Calculated properties

Cu₂SnCl₆ [R-3] by HSE06+D3 => computed lowest direct band-gap energy E_dir 2.317 eV
Pd₃Au₂Al [C2/m], neutral vacant Al site, vs. pure elements, 36 atoms/cell by PET-OMat-S (machine-learned potential) => formation energy E_f 3.0 eV
BaRh₂Zn₂ [I4/mmm], Cs incorporated on the Ba sublattice, 1-in-5 replacement by r2SCAN => unit-cell parameter a 4.522 Å, lattice constant c 10.76 Å, mean dopant–neighbour distance over the 18 closest atoms 3.672 Å, ΔV/V (per-atom volumes) 7.493 %
NbIr₂Rh [P4/mmm], neutral interstitial C atom, supercell of 32 atoms by mBEEF => density of states within about 0.4 eV of the Fermi energy 0.433 states/eV per atom
Na₂ThAs₂ [P-3m1] by MACE-MPA-0 (machine-learned potential) => B_0 47 GPa
(110) GaSnBi surface [I4mm], 12.2 Å thin film by WC => vacuum work function 4.0 eV
Ba₃GeO₅ [P-43m] by HSE06 => computed maximum gap around the Fermi energy 3.863 eV, computed HOMO-LUMO energy gap ΔE_HL 3.863 eV
ZrTi₂VSi₈ [Amm2] by r2SCAN => density of states within about 0.4 eV of the Fermi energy 0.363 states/eV per atom
La₃Pd [Pnma] by HISS => density of states within about 0.4 eV of the Fermi energy 0.938 states/eV per atom
Li₂IrBr₄Cl₂ [P-1] by r2SCAN+D3(BJ) => density of states within about 0.4 eV of the Fermi energy 0.640 states/eV per atom, ΔH_mix relative to Li₂IrCl₆ (R-3) and Li₂IrBr₆ (R-3) 0.908 meV/atom
SnSiGe₂ [P-4m2], neutral Sn on the Si site, vs. pure elements, 32 atoms/cell by PBEsol => formation energy E_f 0.0 eV
HfZr2TiN4 [P-6m2], Cr substituting for Ti, 1 in 4 by r2SCAN+rVV10 => spin polarization near the Fermi level 10.84 %, total magnetization of the cell 2.978 Bohr magnetons, maximum local spin moment 2.284 Bohr magnetons
SrPt₄ZnSb [P-1], neutral vacant Pt site (site 2 of 4), supercell of 42 atoms by HSE06 => density of states within about 0.4 eV of the Fermi energy 0.274 states/eV per atom
delafossite ScCuO₂ [R-3m], Fe incorporated on the Cu sublattice, 1-in-7 replacement by HSE06 (remark: doubtful: the cells may be in different spin or electronic states, so their differences needn't come from the stated change) => computed maximum gap around the Fermi energy 2.094 eV, computed HOMO-LUMO energy gap ΔE_HL 2.094 eV [experimental value: undoped ScCuO2 (3-layer polytype, R-3m): optical gap = 3.88 eV (powder, UV-vis absorption spectra)]
Ir2AuSi2 [I4/mmm] by PBEsol => elastic stiffness c33 379.6 GPa, elastic stiffness c44 76.03 GPa, Voigt-Reuss-Hill Poisson ratio ν_VRH 0.340, polycrystalline longitudinal elastic wave velocity v_l 4.682 km s⁻¹, transverse sound velocity v_t of the polycrystalline aggregate 2.304 km s⁻¹, Θ_D (elastic) 311.6 K
InGeS₃ [P-31m] by r2SCAN+D3(BJ)-ATM => computed energy band gap 1.5 eV